Computed values

crystal, symmetry, case, method, result, measured
Mo1 N2 Zr1, R-3m, -, DFT (PBE), lowest optical phonon frequency at Γ (imaginary shown as negative) 102.7 cm-1, -
ordered In0.5Al0.5P, R3m, under an applied pressure of 8 GPa, DFT (PBEsol), a-axis length 3.895 Å; lattice parameter c 19.11 Å; calculated density 4.041 g/cm3; mean nearest-neighbor separation 2.342 Å; average P-site bond length (4 nearest neighbors) 2.389 Å, -
zinc blende ZnSe, -, -0.75% equibiaxial strain in (110), Stillinger-Weber (force field), ΔE vs. the undeformed cell 0.850 meV atom⁻¹; average of the two in-plane principal stresses (tension taken as positive) -0.802 GPa, -
Cu2 In1 O4 Sc1, P-3m1, -, DFT (PBE), electron band mass 0.49 m0, -
Co1 Ni1 Pt2, P3m1, -, DFT (r2SCAN), DOS near E_F (about ±0.2 eV) 0.961 states/eV per atom; average Fermi velocity 3.701 10⁵ m/s; spin polarisation in the vicinity of the Fermi level -63.05 %; maximum atom-resolved spin moment 2.111 Bohr magnetons, -
RbMnSb, P4/nmm, on the lattice of CsMnSb, DFT (PBE), maximum atom-resolved spin moment 4.147 Bohr magnetons, "unstrained RbMnSb (P4/nmm): ordered moment 4.22 μB (for Mn, at 9.9 K, by neutron diffraction)"
ordered Ta1.5Nb0.5O5, Pm, "under biaxial strain of -3.6% in the (001) plane, other dimensions fixed", DFT (PBEsol), electron band mass 0.67 m0, -
Cu1 Hg1 S1 Te1, P3m1, -, DFT (PBEsol), formation enthalpy -0.12 eV atom⁻¹, -